When ZrTiSi2 [Pmn21] is calculated with PET-OMAD-S (machine-learned potential), the shear modulus (Hill average) is 93.06 GPa, the Young's modulus (Hill average) is 229.0 GPa, the Poisson's ratio (Hill average) is 0.230, the longitudinal speed of sound in a polycrystal is 7.218 km/s, the transverse speed of sound in a polycrystal is 4.273 km/s and the elastic Debye temperature is 560.3 K.
We ran GFN1-xTB (tight binding) on zinc-blende SiGe [F-43m] and found that its shear modulus (Hill average) is 39.20 GPa, its Young's modulus (Hill average) is 100.4 GPa and its energy relative to the Cm structure is 18.20 meV/atom.
We ran MACE-MPA-0+D3(BJ) (machine-learned potential) on N2OTi2 [Cmc21] and found that its shear modulus (Hill average) is 23.39 GPa, its Young's modulus (Hill average) is 55.81 GPa, its Poisson's ratio (Hill average) is 0.193, its longitudinal speed of sound in a polycrystal is 4.602 km/s, its transverse speed of sound in a polycrystal is 2.839 km/s and its elastic Debye temperature is 370.1 K.
When CuFeNi6 [Cmmm] is calculated with SevenNet-0 (machine-learned potential), the shear modulus (Hill average) is 51.54 GPa and the Young's modulus (Hill average) is 141.1 GPa.
When KSr2AsCl2 [P-6m2] is calculated with DFT (PBEsol), the shear modulus (Hill average) is 13.23 GPa, the Young's modulus (Hill average) is 34.04 GPa, the elastic constant C11 is 49.71 GPa, the elastic constant C12 is 22.69 GPa and the elastic constant C13 is 10.23 GPa.
We ran MACE-MPA-0 (machine-learned potential) on C2SiTi [P63mc] and found that its shear modulus (Hill average) is 60.18 GPa, its Young's modulus (Hill average) is 161.2 GPa, its elastic constant C11 is 277.9 GPa, its elastic constant C12 is 167.9 GPa, its elastic constant C13 is 96.16 GPa and its elastic constant C33 is 248.8 GPa.
We ran DFT (PBEsol) on AlN [F-43m] and found that its shear modulus (Hill average) is 118.8 GPa, its Young's modulus (Hill average) is 297.5 GPa, its elastic constant C11 is 286.1 GPa, its elastic constant C12 is 157.4 GPa and its elastic constant C44 is 178.9 GPa. In experiments on AlN (P63mc), the shear modulus is 130 GPa (polycrystal, ultrasonic) and the Young's modulus is 350 GPa (typical value).
When As2P2PbSi2Sn [Cm] is calculated with PET-MAD-S 1.6 (machine-learned potential) (remark: doubtful: it relaxed to a cell whose proportions differ from the given one's by over 8%), the shear modulus (Hill average) is 29.61 GPa, the Young's modulus (Hill average) is 76.46 GPa, the Poisson's ratio (Hill average) is 0.291, the longitudinal speed of sound in a polycrystal is 4.141 km/s, the transverse speed of sound in a polycrystal is 2.248 km/s and the elastic Debye temperature is 270.5 K.
We ran MACE-MPA-0 (machine-learned potential) on Nb3MoRu5Co3 [Pmm2] and found that its shear modulus (Hill average) is 75.43 GPa, its Young's modulus (Hill average) is 203.7 GPa, its Poisson's ratio (Hill average) is 0.350, its longitudinal speed of sound in a polycrystal is 5.648 km/s, its transverse speed of sound in a polycrystal is 2.714 km/s and its elastic Debye temperature is 374.5 K.
We ran PET-OMat-S (machine-learned potential) on CoNiB2 [P4/mmm] and found that its shear modulus (Hill average) is 52.16 GPa, its Young's modulus (Hill average) is 147.6 GPa, its elastic constant C11 is 336.2 GPa, its elastic constant C12 is 260.9 GPa, its elastic constant C13 is 263.8 GPa and its elastic constant C33 is 345.2 GPa.
When CuZn4O5 [I-4m2] is calculated with SevenNet-0 (machine-learned potential), the shear modulus (Hill average) is 29.82 GPa, the Young's modulus (Hill average) is 83.15 GPa, the elastic constant C11 is 189.2 GPa, the elastic constant C12 is 84.08 GPa, the elastic constant C13 is 122.0 GPa and the elastic constant C33 is 143.8 GPa.
When zinc-blende GaSb is calculated with DFT (PBE), the shear modulus (Hill average) is 28.69 GPa, the Young's modulus (Hill average) is 70.94 GPa, the elastic constant C11 is 72.01 GPa, the elastic constant C12 is 31.21 GPa, the elastic constant C44 is 36.06 GPa and the Poisson's ratio (Hill average) is 0.236. Experiment gives it a shear modulus of 35.4 GPa (zincblende, isotropic polycrystal average), a Young's modulus of 76 GPa (sphalerite), a C11 of 88.39 GPa (298 K, ultrasonic wave velocities), a C12 of 41.43 GPa (zinc blende), a C44 of 44.8 GPa (single crystal, 298 K, adiabatic) and a Poisson's ratio of 0.31 (zincblende).
When TaVS5 [Pmm2] is calculated with PET-MAD-S 1.6 (machine-learned potential), the shear modulus (Hill average) is 7.94 GPa, the Young's modulus (Hill average) is 20.52 GPa, the Poisson's ratio (Hill average) is 0.292, the longitudinal speed of sound in a polycrystal is 2.839 km/s, the transverse speed of sound in a polycrystal is 1.538 km/s and the elastic Debye temperature is 168.9 K.
We ran DFT (PBEsol) on Cd3HgS2Se2 [P3m1] and found that its shear modulus (Hill average) is 15.84 GPa, its Young's modulus (Hill average) is 43.44 GPa, its elastic constant C11 is 79.02 GPa, its elastic constant C12 is 48.32 GPa, its elastic constant C13 is 40.24 GPa and its elastic constant C33 is 89.45 GPa.
When VNiCu [Imm2] is calculated with PET-OMat-S (machine-learned potential), the shear modulus (Hill average) is 75.74 GPa, the Young's modulus (Hill average) is 199.2 GPa, the Poisson's ratio (Hill average) is 0.315, the longitudinal speed of sound in a polycrystal is 5.871 km/s, the transverse speed of sound in a polycrystal is 3.052 km/s and the elastic Debye temperature is 446.8 K.
We ran PET-OMat-S (machine-learned potential) on Ni2PAsS2 [P21] and found that its shear modulus (Hill average) is 59.94 GPa and its Young's modulus (Hill average) is 151.2 GPa.
When AlIn2Sb3 [P3m1] is calculated with vdW-DF2, the shear modulus (Hill average) is 17.44 GPa, the Young's modulus (Hill average) is 43.88 GPa, the elastic constant C11 is 56.16 GPa, the elastic constant C12 is 18.82 GPa, the elastic constant C13 is 15.19 GPa and the elastic constant C33 is 61.09 GPa.
When Cu3Se2 [P4mm] is calculated with PET-OMAD-S (machine-learned potential), the shear modulus (Hill average) is 23.15 GPa, the Young's modulus (Hill average) is 63.25 GPa, the elastic constant C11 is 119.6 GPa, the elastic constant C12 is 51.00 GPa, the elastic constant C13 is 61.18 GPa and the elastic constant C33 is 122.3 GPa.
When ordered InP0.5Sb0.5 [R3m] is calculated with PET-OMat-S (machine-learned potential), the shear modulus (Hill average) is 20.60 GPa, the Young's modulus (Hill average) is 53.37 GPa, the elastic constant C11 is 75.08 GPa, the elastic constant C12 is 27.55 GPa, the elastic constant C13 is 24.90 GPa and the elastic constant C33 is 86.53 GPa.
We ran DFT (PBEsol) on ordered Zn0.5Cd0.5O [P4/mmm] and found that its shear modulus (Hill average) is 54.74 GPa, its Young's modulus (Hill average) is 147.5 GPa, its elastic constant C11 is 234.1 GPa, its elastic constant C12 is 119.3 GPa, its elastic constant C13 is 126.9 GPa and its elastic constant C33 is 234.3 GPa.
We ran MACE-MPA-0 (machine-learned potential) on Cd4HfO8Sn [P2/m] and found that its shear modulus (Hill average) is 43.48 GPa, its Young's modulus (Hill average) is 117.5 GPa, its Poisson's ratio (Hill average) is 0.352, its longitudinal speed of sound in a polycrystal is 4.933 km/s, its transverse speed of sound in a polycrystal is 2.360 km/s and its elastic Debye temperature is 333.6 K.
We ran WC on wurtzite AlSb [P63mc] and found that its shear modulus (Hill average) is 28.76 GPa, its Young's modulus (Hill average) is 73.42 GPa, its elastic constant C11 is 96.97 GPa, its elastic constant C12 is 37.57 GPa and its elastic constant C13 is 27.76 GPa. When AlSb (F-43m) is measured, the shear modulus is 31.9 GPa. When AlSb (zincblende, F-43m) is measured, the Young's modulus is 79.4 GPa (isotropic polycrystal average).
We ran PET-OMat-S (machine-learned potential) on AgAuPd2 [C2/m] and found that its shear modulus (Hill average) is 41.42 GPa, its Young's modulus (Hill average) is 112.8 GPa, its Poisson's ratio (Hill average) is 0.362, its longitudinal speed of sound in a polycrystal is 3.835 km/s, its transverse speed of sound in a polycrystal is 1.783 km/s and its elastic Debye temperature is 234.8 K.
When Ge2N2O [C2/m] is calculated with DFT (PBE), the shear modulus (Hill average) is 114.1 GPa, the Young's modulus (Hill average) is 283.9 GPa and the energy relative to the Cmc21 structure is 124.0 meV/atom.